DFT results

| Crystal | Space group | Case | Theory | Remark | Maximum zone-center phonon frequency (no LO-TO splitting) [cm⁻¹] | experimental value |
|---|---|---|---|---|---|---|
| inverse perovskite BaLiF3 | - | [110], [001] shear strain component = +1.5% | optB88-vdW | without LO-TO splitting | 374 | - |
| monoclinic CrCoTe4 | P21/c | - | PET-OMat-S (machine-learned potential) | without LO-TO splitting | 315 | - |
| monoclinic IrCoSc2O6 | C2/m | - | SevenNet-l3i5 (machine-learned potential) | doubtful: it relaxed to a cell whose proportions differ from the given one's by over 8%; without LO-TO splitting | 602 | - |
| hexagonal WSi2 | - | ε_biax = +1.6% in the (0001) plane | SevenNet-l3i5 (machine-learned potential) | without LO-TO splitting | 352 | WSi2 (I4/mmm): highest zone-centre phonon 450 cm⁻¹ (film, Raman scattering) |
| alpha-NiS | P63/mmc | - | DFT (PBE) | without LO-TO splitting | 273 | NiS (R3m): highest zone-centre phonon 370 cm⁻¹ (Raman) |
| cubic SnSi3Ge4 | P-43m | ε_biax = -1% in the (001) plane | DFT (PBE) | without LO-TO splitting | 381 | - |
| cubic CdTe | F-43m | - | SCAN | without LO-TO splitting | 138 | highest zone-centre phonon 141 cm⁻¹ (Raman scattering) |
| BaTi2Sb2S | P4/mmm | - | PET-OMat-S (machine-learned potential) | without LO-TO splitting | 407 | - |